Simulation summary

GW (G0W0 from PBE) predicts that KTaO3 (Pm-3m) has a theoretical minimum direct energy gap of 4.035 eV. As measured, it has a smallest direct gap of 4.15 eV (295 K, spectroscopic ellipsometry). Tersoff (force field) predicts that Ge1 Si7 (R3m) (under biaxial strain of +0.8% in the (0001) plane) has an energy relative to the unstrained structure of 1.794 meV atom⁻¹ and an average in-plane stress (σ_xx + σ_yy)/2 (tensile > 0) of 1.697 GPa. PET-OMAD-S (machine-learned potential) gives Mg3 N3 V1 (Cmcm) a bulk elastic modulus of 115 GPa. SCAN predicts that ZrS2 (P42/nmc) (remark: doubtful: it includes the strain energy of another functional's geometry) has a formation energy per atom of -1.63 eV per atom. Experimentally, ZrS2 (hexagonal, P-3m1) has a formation enthalpy of -577.4 kJ/mol (298 K). PBE+U gives lithium cadmium vanadate (P4₃22) a net spin moment of 0.00 μB/atom. LDA gives B2 cobalt monoaluminide a volume of 11.0 Å^3/atom. LDA predicts that Ba1 Cu1 Fe1 O5 Y1 (P4mm) (+3% uniaxial deformation along [001]) (remark: doubtful) has an electronic density of states near the Fermi level (within about 0.2 eV) of 0.369 states/eV per atom. PET-MAD-S 1.6 (machine-learned potential) predicts that NbMo2N3 (P63/mmc) has a volume of 10.3 Å^3/atom.